First-principles data

Crystal; Symmetry; System; Theory; Remark; Result; experimental value
B2 TiRu; -; +1.6% biaxial strain in the (110) plane; DFT (PBEsol); -; lowest zone-center optical phonon frequency (negative if imaginary) 212.8 cm-1; -
Mn2PbO4; Ama2, #40; -; PBE+U; -; largest atomic spin magnetic moment 3.940 μ_B; -
Bi2ScIn3Sb2Te12; -; nanosheet; r2SCAN+rVV10; doubtful; electron affinity (EA) 5.14 eV; -
ordered AlP0.5As0.5; P3m1, #156; -; DFT (PBE); -; Debye temperature from elastic wave velocities 446.7 K; -
NbWO5; Pmc21; -; DFT (PBE); -; E_form -2.30 eV atom⁻¹; -
ZnB4Sn; Pmmm, #47; -; DFT (PBEsol); -; density of electronic states g(E) within roughly 0.2 eV on either side of the Fermi level 0.220 states/eV per atom; -
SnC; P63mc, #186; -2.4% uniaxial strain along [1-100], other dimensions held; DFT (PBE); -; "strain energy E_s 7.718 meV atom⁻¹; uniaxial stress (tension positive) -6.239 GPa"; -
ordered Ga0.5Al1.5O3; Pm, #6; -; MACE-MPA-0 (machine-learned potential); -; E_form -2.75 eV atom⁻¹; -
ordered ZnS0.5Se0.5; R3m, #160; +0.8% uniaxial strain along [0001]; DFT (PBEsol); -; avg. transverse strain ε_T -0.201 %; -
Ca2Cr2BO7; P-421m, #113; -; DFT (r2SCAN); -; largest atomic spin magnetic moment 2.430 μ_B; -
8H-ZnS; P63mc; -; PET-OMAD-S (machine-learned potential); -; atomic volume 19.2 Å^3/atom; volume 19.71 Å³/atom (8-layer polytype, diffraction)
InAl2; Immm; -; PET-MAD-S 1.6 (machine-learned potential); -; atomic volume 19.3 Å^3/atom; -
In2GeSiO7; Cm, #8; -; GW (G0W0 from PBE); -; calculated minimum direct energy gap 4.372 eV; -
ordered In0.25Ga0.25Al0.5Sb; P-4m2, #115; +1% uniaxial strain along [110]; DFT (PBE); doubtful: the gap is so narrow that the bands may be inverted; CBM effective mass 0.02 m_e; -
ordered Ga0.75Al0.25N; P3m1, #156; at 5 GPa; GFN1-xTB (tight binding); -; atomic volume 12.2 Å^3/atom; -
Na3BiCr2O6; C2/m, #12; -; DFT (r2SCAN); -; net magnetization 0.50 Bohr magnetons per atom; -
ordered VS0.5Te1.5; P-3m1, #164; on the lattice of Mo2STe3; DFT (PBEsol); -; net magnetization 0.24 Bohr magnetons per atom; -
ordered Sn0.6Ge0.3Si0.1; R3m, #160; +1.6% biaxial strain in the (0001) plane; DFT (PBE); -; "density of electronic states g(E) within roughly 0.2 eV on either side of the Fermi level 0.150 states/eV per atom; strain energy E_s 4.196 meV atom⁻¹; avg. in-plane stress (+ = tension) 1.375 GPa"; -
BeZn3Te4; Pm, #6; -; DFT (PBE); -; "calculated density 5.386 g/cm³; avg. NN distance r_NN 2.566 Å"; -
CuInSSe; I212121, #24; -4.5% biaxial strain in the (001) plane; DFT (LDA); -; "longest center-to-vertex distance in the Se coordination polyhedron 2.555 Å; out-of-plane strain normal to (001) 5.964 %"; -
CrTaSe4; Cmmm, #65; -; DFT (PBEsol); -; "density of electronic states g(E) within roughly 0.2 eV on either side of the Fermi level 0.444 states/eV per atom; spin polarization P close to the Fermi level 41.18 %; largest atomic spin magnetic moment 2.561 μ_B"; -
ordered W0.5Mo0.5O3; P4/n, #85; -2% uniaxial strain along [100]; DFT (PBEsol); -; "strain energy E_s 2.766 meV atom⁻¹; uniaxial stress (tension positive) -3.055 GPa"; -
NbWS2Te2; P-6m2, #187; +0.75% shear strain between [11-20] and [0001]; LAK; -; calculated band-gap energy 0.00 eV; -
BaTi2HfO6; R32; -; DFT (PBE); -; "lattice parameter a 5.640 Å; unit-cell parameter c 13.63 Å; calculated density 6.737 g/cm³; avg. NN distance r_NN 2.040 Å"; -